V2Te2O9 (P21/c): theory against experiment

Volume: expt.: 13.28 Å³/atom (diffraction) | calculated: r²SCAN 13.44 Å³/atom